Calculated properties

## Fe5Co2Pt2Ni (P4/mmm)
PET-OMat-S (machine-learned potential) results
ΔEf: -0.1 eV atom⁻¹

## 3R-MoS2 (R3m)
hybrid DFT (HSE06) results
calculated bandgap energy: 1.3 eV

## ordered In₀.₇₅Ga₀.₂₅Se (I-42m), +1.5% strain applied along the [001] axis
PW91 results
E_strain: 1.170 meV per atom
σ_uniaxial (tensile > 0): 0.932 GPa

## CdFeNiZn (Pmm2), ε_biax = +2.4% in the (001) plane
DFT (PBE) results
longest Ni bond length in the first coordination shell: 2.882 angstrom
(001) out-of-plane strain: -2.618 %

## F₆LiMnRb₂ (Fm-3m)
DFT (PBEsol) results
density: 4.235 g cm⁻³
average distance from each atom to its closest neighbor: 2.154 angstrom
unit cell dimension a: 8.163 angstrom
average Rb-site bond length (12 nearest neighbors): 2.888 angstrom

## GeMgO₆Sc₂ (P2₁/c), at 10 gigapascals
optB88-vdW results
calculated bandgap energy: 4.6 eV

## Cd₂Se₃Sn (I4/mmm), ε_biax = -1.2% in the (100) plane
DFT (PBE) results
unit-cell edge length c: 17.23 angstrom
density: 6.502 g cm⁻³
average distance from each atom to its closest neighbor: 2.834 angstrom
shortest Se nearest-neighbour distance: 2.796 angstrom
longest Se bond length in the first coordination shell: 2.934 angstrom
(100) out-of-plane strain: 1.169 %

## GaN
DFT (r2SCAN) results
incompressibility: 196 GPa
observed: bulk modulus = 210 GPa (wurtzite, Brillouin scattering)

## BaClCsI₂ (Pmmm)
RPBE+D3 results
me*: 0.46 mₑ

## CuLi₂O₈W₂ (P-1), under uniaxial strain of +3% in the [100] direction, other dimensions fixed
DFT (PBE) results
me*: 1.30 mₑ

## ordered PtS₀.₅Se₁.₅, nanosheet, strained -2% along both in-plane axes
PW91 results
calculated bandgap energy: 1.4 eV

## Ba2TiSnO6 (Fm-3m)
hybrid DFT (HSE06) results
calculated minimum direct energy gap: 4.566 eV

## As₂S₃, nanosheet, lattice parameters set to As₂Se₃ values
DFT (r2SCAN) results
electron affinity: 5.0 eV

## Al₆Cu₂Rh (C2/m), -1% strain applied along the [100] axis
DFT (PBE) results
unit cell dimension a: 8.097 angstrom
b-axis lattice constant: 5.975 angstrom
unit-cell edge length c: 6.597 angstrom
density: 4.369 g cm⁻³
average distance from each atom to its closest neighbor: 2.509 angstrom
shortest Al nearest-neighbour distance: 2.505 angstrom

## ordered HfS₁.₅Se₀.₅ (Imm2)
DFT (r2SCAN) results
calculated bandgap energy: 0.6 eV

## wurtzite GaP
PET-OMat-S (machine-learned potential) results
Hill-averaged shear modulus GH: 47.27 GPa
Young's modulus (Voigt–Reuss–Hill average): 117.7 GPa
stiffness matrix element C11: 144.7 GPa
stiffness matrix element C12: 52.38 GPa
stiffness matrix element C13: 30.84 GPa
stiffness matrix element C33: 174.4 GPa
observed: GaP (F-43m): shear modulus = 55.3 GPa (isotropic average of measured elastic constants), Young's modulus = 142 GPa

## MoS₆V₂ (P4₂/mnm), at 5 gigapascals
DFT (PBEsol) results
calculated bandgap energy: 0.0 eV

## Te₂Zr (P-3m1)
r²SCAN+rVV10 results
incompressibility: 27 GPa

## Na6ZnSn2 (C2/m), -1.6% biaxial strain in the (010) plane
DFT-LDA results
DOS near EF (about ±0.2 eV): 0.093 states/eV per atom
E_strain: 1.900 meV per atom
average in-plane normal stress (+ tensile, − compressive): -0.809 GPa

## LiAuClI (Pmm2)
DFT-LDA results
remark: doubtful
mh* (harmonic average over directions): 0.465 mₑ

## Na2FeO4 (Cmcm), -2.4% biaxial strain in the (001) plane, other dimensions held
DFT (r2SCAN) results
magnetic moment per atom: 0.3 μB/atom

## Nb₂PtS₁₀Sn₂ (Cm)
PBE+D3(BJ) results
ΔEf: -0.7 eV atom⁻¹

## AlBa₂O₆Ta (Fm-3m)
DFT (PBEsol) results
calculated minimum direct energy gap: 3.654 eV

## K2AgAlCl6 (Fm-3m), -0.8% biaxial strain in the (001) plane
PET-MAD-S 1.6+D3(BJ) (machine-learned potential) results
atomic volume: 25 A^3/atom

## Ni3Sn2Bi2 (Cm)
optB86b-vdW results
DOS near EF (about ±0.2 eV): 0.512 states/eV per atom

## GaIn₁₀Sn (C2)
MACE-MPA-0 (machine-learned potential) results
ΔEf: 0.0 eV atom⁻¹

## Cr4VN5 (R-3m)
PET-OMat-S (machine-learned potential) results
Hill-averaged shear modulus GH: 122.8 GPa
Young's modulus (Voigt–Reuss–Hill average): 312.7 GPa
stiffness matrix element C11: 393.6 GPa
stiffness matrix element C12: 137.6 GPa
stiffness matrix element C13: 166.3 GPa
stiffness matrix element C33: 343.3 GPa

## ordered GaSe₀.₅S₀.₅ (P-6m2)
PET-OMat-S+D3(BJ) (machine-learned potential) results
stiffness matrix element C44: 9.18 GPa
isotropic Poisson ratio (VRH): 0.240

## CsCuO₂ (Cmcm), ε_biax = -0.75% in the (001) plane
DFT (PBEsol) results
remark: doubtful
mh* (harmonic average over directions): 3.503 mₑ

## Bi₂FeGaO₆ (R3)
MACE-MPA-0 (machine-learned potential) results
lowest optical-branch frequency at the BZ center (negative for an imaginary mode): 83.37 1/cm

## antiperovskite OPbSr₃
PBE+D3(BJ) results
atomic volume: 27 A^3/atom
observed: volume = 27.32 Å³/atom (diffraction)

## Ba2PbZr3O9 (P4/mmm), at 2.5 GPa
DFT (PBEsol) results
dilatation ΔV/V: -1.457 %